First-principles data

Experimentally, unstrained TaC (Fm-3m) has a plasma energy of 7.9 eV (fit to optical phase data). With PBE, we obtain for rock-salt TaC [Fm$\bar{3}$m] (+1.6% isotropic strain within the (001) plane) a N(E) within ~0.2 eV of E$_{F}$ of 0.332 states/eV per atom, a Fermi-surface average of v$_{F}$ of 9.212 10⁵ m/s, an energy difference ΔE with respect to the unstrained lattice of 12.61 meV atom⁻¹, a mean in-plane stress (negative in compression) of 11.66 GPa, an orientationally averaged unscreened plasma frequency of 8.170 eV and an unscreened plasma energy in the basal plane of 8.140 eV.
Calculations on AlB2-type ZrB$_{2}$ [P6/mmm] with PET-OMat-S (machine-learned potential) yield a lowest zone-center optical phonon frequency (negative if imaginary) of 448.0 1/cm.
With PET-OMAD-S (machine-learned potential), we obtain for defect chalcopyrite In$_{2}$HgTe$_{4}$ a c$_{44}$ of 19.09 GPa, a ν$_{H}$ of 0.248, a polycrystalline longitudinal sound velocity of 2.524 km s⁻¹, an aggregate shear-wave velocity V$_{S}$ of 1.460 km s⁻¹ and a θ$_{D}$^el of 148.5 K.
Calculations on ZnSiN$_{2}$ [R3m] (+4.5% isotropic strain within the (11$\bar{2}$0) plane) with PBEsol on HSE06 bands + SOC yield an orientation-averaged electron mobility at 300 K of 444.3 cm2/V·s, a mean μ$_{e}$ in the strained plane at 300 K of 395.0 cm2/V·s, an electron mobility perpendicular to the strained plane at 300 K of 542.8 cm2/V·s, an isotropically averaged hole mobility (T = 300 K) of 36.19 cm2/V·s, a 300 K average hole mobility in the plane of the applied strain of 11.65 cm2/V·s and a p-type carrier mobility at 300 K, perpendicular to the plane of applied strain of 85.26 cm2/V·s.
With PBEsol, we obtain for FeMg$_{2}$Br$_{6}$ [Fm$\bar{3}$m] a net magnetic moment μ of 0.06 μ_B/atom.
Measurements on unstrained LiF (Fm-3m) find a volume of 8.17 Å³/atom (diffraction). With PBE, we obtain for LiF [Fm-3m] (+0.5% uniaxial strain along [001]) a cell volume per atom of 8.5 Å^3/atom.
Measurements on CaO (Fm-3m) find a smallest direct gap of 7.08 eV (assigned to Γ though others put the least direct gap at X, at an unstated temperature). Calculations on B1 CaO with PBEsol yield a computed E$_{g}$^dir of 3.899 eV.
When Ni2LuB2C (I4/mmm) is measured, the plasma energy is 4 eV (quoted from Bommeli et al. 1997), the plasma energy is 3.3 eV (in the basal plane, infrared reflectance) and the plasma energy is 4 eV (single crystal). Calculations on Ni$_{2}$LuB$_{2}$C [I4/mmm] with PBEsol yield a N(E) within ~0.2 eV of E$_{F}$ of 0.477 states/eV per atom, an orientationally averaged unscreened plasma frequency of 4.676 eV, an unscreened plasma energy in the basal plane of 4.748 eV, a c-axis unscreened plasma energy of 4.529 eV, a product of resistivity and electron mean free path, averaged over directions of 9.781 10⁻¹⁶ Ω m² and an ab-plane ρ × λ of 9.662 10⁻¹⁶ Ω m².